Calculated properties

Formula & Symmetry & System & Theory & Remark & Result & experiment \\
\hline
Ge$_{2}$SeTe & Pmn2$_{1}$ & - & r²SCANh & - & calculated band gap 0.91 eV & - \\
intermetallic CrFe$_{5}$In$_{2}$ & I4/mmm & - & PBEsol & without LO-TO splitting & highest zone-center phonon 273 cm⁻¹ & - \\
silver sodium indium telluride (AgNaIn$_{2}$Te$_{4}$) & I-42m & lattice parameters set to AgCuIn$_{2}$Te$_{4}$ values & M06-HF & - & calculated smallest direct gap 5.978 eV; median energy of the optical transitions 10.11 eV & - \\
barium scandium aluminum oxide (BaScAl$_{2}$O$_{6}$) & R-3 & - & r2SCAN & - & formation energy -3.11 eV per atom & - \\
CoNi4Al5 & P3m1 & -1.2% biaxial strain in the (0001) plane & PBEsol & - & magnetic moment 0.11 μB per atom & - \\
magnesium vanadium iodide (MgVI$_{4}$) & P2/m & - & r²SCAN+rVV10 & - & calculated band gap 1.99 eV & - \\
rubidium thallium silver telluride (RbTlAg$_{2}$Te$_{2}$) & Pnnm & ordered P2/m structure with 75% unlike-atom pairs & r2SCAN & doubtful: a label or description may not fit the structure that was computed & energy relative to the P-3m1 order with 25% unlike pairs 11.45 meV/atom & - \\
magnesium beryllium cadmium telluride (Mg$_{2}$BeCd$_{3}$Te$_{6}$) & P3m1 & - & HSE06 & - & electron effective mass 0.15 electron masses & - \\
Ne & Fm-3m & - & HSE06+D3 & - & calculated band gap 14.71 eV & Ne (Fm-3m): band gap = 21.58 eV (at an unstated temperature, by optical transmission, on a film) \\
intermetallic Au$_{4}$AgCuAl$_{2}$ & R-3m & - & PBEsol & - & lattice constant a 4.443 Å; lattice constant c 21.91 Å; density 13.48 g/cm³; mean distance to the nearest neighbour 2.653 Å & - \\
intermetallic FeRu$_{2}$Rh & I-4m2 & - & SevenNet-l3i5 (machine-learned potential) & not the ground state; without LO-TO splitting & highest zone-center phonon 222 cm⁻¹ & - \\
intermetallic La$_{3}$Mg$_{4}$Lu & P4/mmm & - & rMS-RPBEl & doubtful: it includes the strain energy of another functional's geometry & formation energy -0.08 eV per atom & - \\
scandium bismuth selenide (Sc$_{4}$BiSe$_{3}$) & Pmmm & uniaxial [010] strain of +2.4% & PBEsol+SOC & - & density of states within about 0.2 eV of the Fermi level 0.598 states/eV per atom & - \\
intermetallic TiMo$_{4}$ & C2/m & (010)-plane biaxial strain: +3% & EAM (force field) & - & energy relative to the unstrained cell 31.25 meV/atom; mean in-plane stress, positive in tension 9.868 GPa & - \\
manganese zinc carbide (Mn$_{3}$ZnC$_{2}$) & P6$_{3}$/mmc & spin-polarized, FM & PBEsol & - & density of states within about 0.4 eV of the Fermi level 0.582 states/eV per atom; spin polarisation near the Fermi level -13.16 %; shear modulus (Hill average) 101.5 GPa; Young's modulus (Hill average) 258.5 GPa; elastic constant C11 323.1 GPa; elastic constant C12 105.9 GPa & - \\
indium scandium phosphide (In$_{3}$Sc$_{2}$P$_{5}$) & R-3m & - & MACE-MPA-0 (machine-learned potential) & - & formation energy -0.50 eV per atom & - \\